| crystal | space group | case | theory | remark | calculated energy band gap [eV] | observed |
|---|---|---|---|---|---|---|
| orthorhombic Sr3LaTaAl3O12 | No. 38 | - | vdW-DF-C09 | - | 0.0 | - |
| tetragonal BaPbO3 | I4/mcm | - | DFT-PBE | doubtful: the gap is so narrow that the bands may be crossed or inverted | 0.0 | - |
| Li8PbO6 | R-3 | - | rSCAN | - | 2.8 | - |
| tetragonal In3P2Sb | No. 119 | - | TPSS | - | 0.0 | - |
| orthorhombic Bi2WO6 | No. 64 | - | HSE06@PBE | - | 2.0 | - |
| orthorhombic Ca2AgGe | No. 38 | - | LAK | - | 0.0 | - |
| hexagonal RuPt | No. 187 | +3% biaxial strain in the (11-20) plane | DFT (LDA) | - | 0.0 | - |
| orthorhombic PtPdSi2 | No. 31 | +2.4% uniaxial strain along [100] | DFT-r2SCAN | - | 0.0 | - |
| monoclinic Na2CdSnSe4 | No. 12 | -0.75% biaxial strain in the (010) plane | DFT (LDA) | doubtful: the gap is so narrow that the bands may be crossed or inverted | 0.0 | - |
| γ-CuI | No. 216 | - | DFT-HSE06 | - | 2.6 | band gap = 3.12 eV (γ, zincblende, direct) |
| triclinic Na4TeO5 | No. 2 | +3.6% biaxial strain in the (001) plane | DFT-PBEsol | - | 2.0 | - |
| tetragonal BaSrZr2O6 | No. 123 | -4.5% biaxial strain in the (001) plane | DFT (LDA) | - | 3.2 | - |
| PdAuSn6Bi2 | C2 | - | DFT-PBE | - | 0.0 | - |
| pyrite-type SiO2 | - | - | DFT-PBE | - | 4.4 | SiO2 (phase not stated): band gap = 9.0 eV (300 K) |
| tetragonal V5B2Si | No. 140 | +2% biaxial strain in the (001) plane, other dimensions held | TPSS | - | 0.0 | - |
| Ga3N2As | I-4m2 | -4.5% biaxial strain in the (100) plane | SCAN | - | 0.0 | - |
| orthorhombic B4NP2As | No. 38 | - | DFT-r2SCAN | - | 0.2 | - |
| GaAl2PAs2 | I-4m2 | +3% biaxial strain in the (001) plane | GW (G0W0@PBE) | - | 1.6 | - |
| Ag2Se | Pn-3m | at 0.5 GPa | GLLB-SC | - | 3.0 | Ag2Se (P212121) at ambient pressure: band gap = 0.2 eV (polycrystal) |
| ZrTiSe4 | - | freestanding sheet, +2% biaxial strain in its plane | HSEsol | - | 0.5 | - |
| cubic Ta2MoZn | No. 225 | - | DFT (LDA) | - | 0.0 | - |
| tetragonal Ga4AsPSb2 | No. 115 | +1.12% shear strain between [110] and [001] | DFT-PBE | - | 0.0 | - |
| rock-salt AlN | - | +2% uniaxial strain along [111] | B3LYP | - | 6.0 | unstrained AlN (wurtzite, P63mc): band gap = 6.2 eV (300 K, direct) |
| CdCl2 | - | sheet | PBE0@PBE | - | 6.2 | - |